[GGA-PBEsol] NbCoGe (P4/nmm): mean atomic volume = 13.9 Å3/atom
[OFR2] intermetallic VNi (P21/m), under uniaxial strain of +1.6% in the [010] direction: mean atomic volume = 11.6 Å3/atom
[r2SCAN+D3(BJ)-ATM] VOBr (Pmmn): mean atomic volume = 18.1 Å3/atom [lab value: volume = 17.92 Å³/atom (diffraction)]
[PBEsol+D3(BJ)] strontium gold phosphide Sr2AuP (R-3m): mean atomic volume = 28.6 Å3/atom
[SOGGA11] CaAlSbO (P63mc): mean atomic volume = 22.7 Å3/atom
[GGA-PBEsol] hafnium tungsten zirconium carbide HfWZr2C4 (Pmmm): mean atomic volume = 11.8 Å3/atom
[r²SCAN] VS (Pnma): mean atomic volume = 13.5 Å3/atom [lab value: volume = 14.11 Å³/atom (diffraction)]
[r2SCAN0] Cu2ZnSnS4 (Pmn21): mean atomic volume = 19.9 Å3/atom [lab value: Cu2ZnSnS4 (I-4): volume = 20.02 Å³/atom (293 K, diffraction)]
[PET-OMat-S (machine-learned potential)] intermetallic MgZr3 (P-6m2): mean atomic volume = 23.3 Å3/atom
[r²SCAN] Rb2CN2 (C2/m): mean atomic volume = 20.7 Å3/atom
[GGA-PBEsol] barium titanium oxide Ba6TiO8 (Fm-3m): mean atomic volume = 19.6 Å3/atom
[HSE03+SOC] Ti2MoCu (P4/mmm): mean atomic volume = 15.2 Å3/atom